MACE-MPA-0 (machine-learned potential) predicts that tetragonal BaMgAg2Al (space group I-4m2) (-1% [110] uniaxial strain) has a V/N of 25 Å3/atom.
DFT-LDA predicts that tetragonal VMo8 (space group I4/mmm) ((001) in-plane biaxial strain of +2.4%) has an electronic DOS in a window of about ±0.2 eV centered on the Fermi energy of 0.582 states/eV per atom, a strain energy of 27.35 meV/atom and a mean in-plane normal stress in the tension-positive convention of 11.98 GPa.
DFT (PBEsol) gives tetragonal GdVO4 (space group I4_1/amd) ((100) in-plane biaxial strain of +1.5%) a magnetic moment per atom of 1.2 μB/atom.
PET-MAD-S 1.6+D3(BJ) (machine-learned potential) predicts that wurtzite HgTe (at the lattice parameters of CdTe) has a lowest ω_opt(Γ) (< 0 if imaginary) of 19.77 cm^-1.
PBEsol+D3 predicts that triclinic In2SnS5 (space group P1) has a calculated band-gap energy of 1.5 eV.
DFT (PBEsol) gives K4CuAgSbBi (space group Cm) (+1% uniaxial strain along [001]) a m_e* of 0.26 m₀.
PET-OMat-S (machine-learned potential) gives monoclinic Pd4Ag3Sn2 (space group C2/m) a heat of formation of -0.3 eV per atom.
PET-OMat-S (machine-learned potential) predicts that tetragonal K3SeO4F (space group I4/mcm) has a V/N of 18 Å3/atom.
r2SCAN meta-GGA gives hexagonal La2PtAs2 (space group P6_3/mmc) ((0001) in-plane biaxial strain of -3%) a unit-cell edge length a of 4.244 angstrom, a c-axis lattice parameter of 15.82 angstrom, a density ρ of 8.383 g/cc, a mean nearest-neighbor separation of 2.816 angstrom, a shortest La–neighbor distance in the first coordination shell of 3.060 angstrom and a longest La–X distance (X = first-shell neighbor) of 3.241 angstrom.
PET-OMat-S (machine-learned potential) predicts that orthorhombic NbRh2Co (space group Ama2) has a bulk modulus K of 219 GPa.
r²SCAN+D3(BJ)-ATM gives monoclinic C6H6O4 (space group P2_1) (pressurized to 1 GPa) a V/N of 9 Å3/atom. Experiment gives C6H6O4 (P21) at ambient pressure a volume of 9.73 Å³/atom (173 K, diffraction).
rev-vdW-DF2 predicts that monoclinic ZrSeTe (space group C2) (remark: doubtful: it relaxed to a cell whose proportions differ from the given one's by over 8%) has a heat of formation of -1.1 eV per atom.